Calculated properties

crystal  space group  functional  mean atomic volume [Å³/atom]  experimental value
CaGa2P2  P6_3/mmc  DFT-r2SCAN  20.9  -
CsLaO4Ti  P4/nmm  DFT-r2SCAN  16.5  -
KCuS  Pnma  r2SCAN+rVV10  28.6  -
BaP2Sn2Sr  P4mm  DFT-r2SCAN  30.8  -
Ag4TeSeS6  Cm  DFT-r2SCAN  23.0  -
BaTi(PO4)2  C2/m  DFT-r2SCAN  13.9  -
CaGaZn  P6_3/mmc  DFT-PBEsol  20.5  -
P3S3Zn  P-1  r2SCAN+rVV10  21.6  -
ScNb4GaSi3  Pc  DFT-r2SCAN  16.5  -
CIN  R3m  r2SCAN+rVV10  24.9  -
NbP2Sc  P6_3/mmc  DFT-r2SCAN  17.2  -
HNSr2  R-3m  r2SCAN+rVV10  19.5  -
Na2Pd  I4/mcm  DFT-r2SCAN  23.3  -
Cs2F7Pa  C2/c  DFT-r2SCAN  18.4  volume = 18.07 Å³/atom (100 K, diffraction)
P3Pa2Pt3Sr  P-6m2  DFT-PBEsol  19.4  -
BiLiS2  Fd-3m  r2SCAN+D4  21.3  -
Ti4RhPd  Cmmm  DFT-r2SCAN  15.6  -
C2N2S2Sr  Immm  DFT-r2SCAN  20.9  C2N2S2Sr (C2/c): volume = 19.12 Å³/atom (diffraction)
HoRu2Si2  I4/mmm  DFT-r2SCAN  16.4  volume = 16.37 Å³/atom (diffraction)
Cl3KMn  Pm-3m  r2SCAN+U+rVV10  24.9  -
InPtTa  F-43m  DFT-r2SCAN  20.1  -
AgInTe2  Pmc21  r2SCAN+rVV10  33.4  AgInTe2 (I-42d): volume = 33.02 Å³/atom (diffraction)
H2KP  Imm2  DFT-r2SCAN  20.3  -
AuSn3Sr  P4/nmm  DFT-PBEsol  27.5  -
Cs3LiAg2Te3  P3m1  DFT-r2SCAN  37.9  -
HgP2PbSe6  Pc  DFT-r2SCAN  26.5  -
RbLi2Au3Bi2  R-3m  DFT-r2SCAN  27.7  -
Li3NbO4  Cmcm  DFT-r2SCAN  11.7  Li3NbO4 (C2/m): volume = 9.39 Å³/atom (20 K, diffraction)
LiBF4  I-4  DFT-r2SCAN  14.7  LiBF4 (P3121): volume = 12.67 Å³/atom (200 K, diffraction)
Al2Cu9LiZn7  R3m  DFT-r2SCAN  12.6  -
LiSrSb  Pnma  r2SCAN+rVV10  27.1  volume = 27.29 Å³/atom (diffraction)
HSeZr  P-6m2  r2SCAN+rVV10  14.2  -